cubic dicobalt silicide (No. 225), biaxially strained by -1% in the (001) plane by LDA → net moment 0.1 μB/atom
orthorhombic manganese telluride (No. 36) by vdW-DF-C09 → net moment 0.0 μB/atom
Co2FeSi (Fm-3m), +2.25% biaxial strain in the (001) plane by LDA → net moment 1.1 μB/atom; vs expt.: unstrained Co2FeSi (L2_1 Heusler, Fm-3m): saturation moment per atom 1.492 μB (5 K, SQUID magnetometry)
trigonal Li3CeBi2 (No. 164), biaxially strained by -1.5% in the (10-10) plane by HISS → net moment 0.2 μB/atom
trigonal Au2CrO2 (No. 164), biaxially strained by +1% in the (0001) plane, cell otherwise fixed by LDA (remark: doubtful: the k-mesh, or the interpolation on it, may be too coarse) → net moment 0.5 μB/atom
cubic Co3Si (No. 221) by AM05 → net moment 0.3 μB/atom
rhombohedral LaBiRuAlO6 (No. 146) by BEEF-vdW → net moment 0.1 μB/atom
orthorhombic MnPt2 (No. 71), at the lattice parameters of VPt2 by optB86b-vdW → net moment 1.1 μB/atom
tetragonal FeInAl2 (No. 139) by PBEsol → net moment 0.1 μB/atom
trigonal NbMoSeTe3 (No. 156), biaxially strained by +3% in the (0001) plane by HSE06 → net moment 0.2 μB/atom
monoclinic Co3Ni5 (No. 10) by HSE06 (remark: doubtful: the cell isn't fully relaxed) → net moment 1.3 μB/atom
orthorhombic Mg4MnSe2Te3 (No. 44), at the lattice parameters of Cd4MnSe2Te3 by LDA → net moment 0.5 μB/atom